Calculated properties

When MoNb₇N₈ (P2/m) is calculated with GGA-PBEsol, the density is 8.551 g/cm³, the mean distance to the nearest neighbour is 2.159 Å, the lattice constant a is 5.361 Å, the lattice constant b is 3.071 Å, the lattice constant c is 10.28 Å and the β of the conventional cell is 100.0 °.

When RuCoSi₄ (R-3m) (P = 5 GPa) is calculated with GGA-PBEsol, the change in volume is -2.499 %.

When KScZr2O6 (Amm2) is calculated with PW91 (remark: doubtful: it includes the strain energy of another functional's geometry), the formation energy is -3.17 eV/atom.

When ordered Hf₀.₂₅Zr₀.₅Ti₀.₂₅O₂ (P-4m2) is calculated with PW91, the calculated band gap is 2.36 eV.

When YAlO₃ (Pnma) is calculated with GGA-PBEsol, the lattice constant a is 5.328 Å, the lattice constant b is 7.364 Å, the lattice constant c is 5.163 Å, the density is 5.374 g/cm³, the mean distance to the nearest neighbour is 1.970 Å and the shortest distance from Y to its first shell of neighbours is 2.240 Å. Measurements on it find a = 5.32 Å (powder XRD, on the paper's own axes) and a density of 5.35 g/cm³ (orthorhombic perovskite).

When a nanosheet of ZrS₂ (uniaxial ε = -0.75% along the shortest lattice translation) is calculated with PET-MAD-S 1.6 (machine-learned potential), the lowest optical phonon at the zone centre (negative if imaginary) is 164.0 cm⁻¹.

When FeSi (P6/mmm) is calculated with revPBE, the magnetic moment is 0.59 μB/atom. Experiment gives FeSi (phase not stated) a saturation moment per atom of 0.1 μB (5 K, disordered alloy, per Fe atom, magnetisation measurements).

When LiCo₃O₆ (C2/m) is calculated with vdW-DF-C09, the magnetic moment is 0.20 μB/atom.

When GeSi₅ (Imm2) is calculated with Tersoff (force field) (remark: without LO-TO splitting), the highest zone-center phonon is 531 cm-1.

We ran revPBE on Hf₃Si₃N₈ (R3) and found that its hole mass (harmonic mean over directions) is 1.530 m_e.

When rock-salt MgS is calculated with GW (G0W0@PBE), the calculated smallest direct gap is 5.274 eV.

When MoFeCdAl9 (P-6m2) is calculated with PET-OMat-S (machine-learned potential), the bulk modulus is 58 GPa.

We ran GGA-PBEsol on ordered InTe₀.₅S₀.₅ (Ima2) and found that its calculated band gap is 0.00 eV.

We ran HSE03 on CdPb₃STe₃ (Pmm2) and found that its calculated band gap is 0.78 eV.

When VMoO5 (I4mm) is calculated with GGA-PBE, the density of states within about 0.2 eV of the Fermi level is 0.297 states/eV per atom.

We ran rVV10 on 2H-WS2 (P63/mmc) (-2.25% uniaxial strain along [11-20], other dimensions held) and found that its lowest optical phonon at the zone centre (negative if imaginary) is 26.07 cm⁻¹.

We ran PET-OMat-S (machine-learned potential) on PtNi₂GeSi₂ (Pmm2) and found that its shear modulus (Hill average) is 47.37 GPa and its Young's modulus (Hill average) is 129.0 GPa.

We ran GFN1-xTB (tight binding) on Mo2S3Se (P3m1) (remark: doubtful: it relaxed to a cell whose proportions differ from the given one's by over 8%) and found that its volume is 18.5 Å³/atom.

We ran revPBE+D3(BJ) on CaGe₂O₅ (P-1) (+3% strain applied along the [010] axis) and found that its calculated band gap is 2.27 eV.

We ran r2SCAN+D3(BJ) on In2TeSe (R3m) and found that its formation energy is -0.54 eV/atom.

When orthorhombic AgF₂ (-1% strain applied along the [100] axis) is calculated with r2SCAN+D3(BJ), the volume is 13.6 Å³/atom. In experiments on unstrained AgF2 (Pbca), the volume is 13.59 Å³/atom (diffraction).

We ran MS2 on beta-TaRu and found that its density of states within about 0.2 eV of the Fermi level is 1.478 states/eV per atom and its mean Fermi velocity is 3.111 10⁵ m/s.

We ran GGA-PBEsol on ordered Si₀.₅Ge₀.₅ (Pmma) (-2.4% strain applied along the [001] axis) (remark: without LO-TO splitting) and found that its highest zone-center phonon is 486 cm-1. In experiments on Si0.5Ge0.5 (diamond-type random alloy, Fd-3m), the highest zone-centre phonon is 490 cm⁻¹ (film, 300 K, Raman scattering).

When MnZnSSe (Cm) is calculated with GGA-PBE (remark: doubtful), the electron effective mass is 1.34 m_e.

When CsPbBr₃ (Amm2) is calculated with DFT-LDA (remark: doubtful), the energy relative to the I4/mcm structure is 2.75 meV/atom.

We ran SevenNet-l3i5 (machine-learned potential) on NaLaHf2O6 (I-42m) (remark: without LO-TO splitting) and found that its highest zone-center phonon is 801 cm-1.

When K₂Li₃GaO₄ (P2₁/c) (-1.6% (001) biaxial strain) is calculated with HSE06@PBE, the calculated smallest direct gap is 5.222 eV.

We ran MACE-MPA-0 (machine-learned potential) on Cd₃MgZn₂O₆ (P31m) (+1% strain applied along the [11-20] axis) and found that its energy relative to the unstrained cell is 0.382 meV/atom and its uniaxial stress, positive in tension is 0.841 GPa.

We ran EAM (force field) on Ni₃Al₄ (C2/m) and found that its volume is 13.9 Å³/atom.

When Sr2CaMoO6 (I4/m) is calculated with GGA-PBEsol, the density is 4.971 g/cm³, the mean distance to the nearest neighbour is 2.079 Å, the lattice constant a is 5.715 Å, the lattice constant c is 8.329 Å and the mean distance from the Ca site to its 6 nearest neighbours is 2.258 Å.

We ran GGA-PBE on NiAgCu2 (P4mm) (remark: doubtful) and found that its density of states within about 0.2 eV of the Fermi level is 0.570 states/eV per atom.

We ran GGA-PBEsol on Hf₂TiVO₈ (C2/m) (-2.4% (001) biaxial strain) (remark: doubtful) and found that its density of states within about 0.4 eV of the Fermi level is 0.278 states/eV per atom, its spin polarisation near the Fermi level is 96.80 % and its energy relative to the unstrained cell is 12.04 meV/atom.